Q: What does r²SCAN give for hexagonal BaAg3Al2 [P6/mmm, hexagonal]?
A: The magnetic moment per atom is 0.00 μ_B/atom.

Q: What does HSEsol give for orthorhombic CsLiHgCl4 [I222, orthorhombic]?
A: The calculated direct band gap is 4.51 eV, the ρ_calc is 3.56 g/cm3 and the energy above the convex hull of competing phases is 20 meV per atom.

Task: estimate the r²SCAN result for orthorhombic Ag2VO4 [Cmcm, orthorhombic].
Answer: atomic volume 13.6 Å3/atom

Task: estimate the r2SCAN+rVV10 result for trigonal Mg2Al2S5 [P-3m1, trigonal].
Answer: magnetic moment per atom 0.00 μ_B/atom

Q: What does BEEF-vdW against the same structure give for cubic Li2NiGe [F-43m, cubic] (compare: structure)?
A: The BEEF-vdW energy difference, this structure minus the lower one in its trial report is 10 meV per atom.

Q: What does r2SCAN, contact part give for orthorhombic MnFe2SiN4 [P222_1, orthorhombic] (element: Fe)?
A: The Fe contact hyperfine field Bc is 16.2 T.

Task: estimate the vdW-DF3-opt2 result for orthorhombic SrBiO2Br [Cmcm, orthorhombic].
Answer: ρ_calc 6.50 g/cm3 and energy above the convex hull of competing phases -108 meV per atom

Q: What does r2SCAN+DMFT on the frontier bands at 600 K give for O3-LiVO2 (bands: r2scan, kelvin: 600)?
A: The instantaneous m_loc along one axis (DMFT, frontier bands) is 1.99 μB.

Task: estimate the r²SCAN result for YMgCo4 [F-43m].
Answer: largest atomic magnetic moment 1.72 μB, saturation magnetization 0.75 T, absolute value of the spin polarization at EF 65 % and energy of the lowest non-ferromagnetic order relative to the ferromagnetic state 63.6 meV per magnetic atom
As measured, it has an ordered moment of 1 μB (for Co, spontaneous magnetization per Co atom).

Task: estimate the DD-r2SCANH with spin-orbit coupling result for orthorhombic FrAuO2 [Cmcm, orthorhombic].
Answer: Eg^dir − Eg (DD-r2SCANH) 0.38 eV

Task: estimate the r²SCAN result for Cs2SrGe4 [I-4].
Answer: E_f -0.33 eV/atom

Task: estimate the GGA-PBE result for monoclinic Y2ReIr3B4 [C2, monoclinic].
Answer: shear modulus 48.1 GPa and elastic modulus (E) 133 GPa

Task: estimate the r²SCAN result for KPdCl3 [Pnma].
Answer: magnetic moment per atom 0.00 μ_B/atom

Task: estimate the r2SCAN+rVV10 result for cubic CsK2As [Fm-3m, cubic].
Answer: shear modulus 10.9 GPa and elastic modulus (E) 27.2 GPa

Task: estimate the r²SCAN result for hexagonal U2CP [P6_3/mmc, hexagonal].
Answer: largest atomic magnetic moment 1.85 μB, saturation magnetization 0.00 T, absolute value of the spin polarization at EF 0.0 % and energy of the lowest non-ferromagnetic order relative to the ferromagnetic state -39 meV per magnetic atom

Task: estimate the r2SCANh result for tetragonal PbBi2O4Br2 [I4/mmm, tetragonal].
Answer: calculated direct band gap 1.55 eV, ρ_calc 8.39 g/cm3 and energy above the convex hull of competing phases 77 meV per atom

Q: What does r²SCAN give for Ba2CuWO6 [I4/mmm]?
A: The magnetic moment per atom is 0.00 μ_B/atom.

Q: What does HSE give for trigonal SrBe4CdAs4 [P-3m1, trigonal]?
A: The calculated direct band gap is 1.60 eV and the ρ_calc is 4.98 g/cm3.

Task: estimate the PBEsol+DMFT at 1200 K with a fixed double counting result for cubic MnCoIrGe [F-43m, cubic] (double counting: fixed, kelvin: 1200).
Answer: magnetic-ion PDOS normalized to the total DOS at the poorer DMFT gap edge (0 when the gap is absent or determined by a wide band) 0.0 %

Q: What does GGA-PBE give for tetragonal Sr2FeN2 [I4/mmm, tetragonal]?
A: The E_f is -0.49 eV/atom.

Q: What does HSE give for Mg2H3(BH4) [C2]?
A: The calculated direct band gap is 5.22 eV, the ρ_calc is 0.88 g/cm3 and the energy above the convex hull of competing phases is 47 meV per atom.

Q: What does HSE give for Pt2GaI7 [I41]?
A: The calculated direct band gap is 1.91 eV.

Q: What does r²SCAN give for orthorhombic Co2Ni3Zn5 [C222_1, orthorhombic]?
A: The atomic volume is 12.1 Å3/atom.

Task: estimate the GGA-PBE result for triclinic AgNiF4 [P-1, triclinic].
Answer: calculated band gap 0.00 eV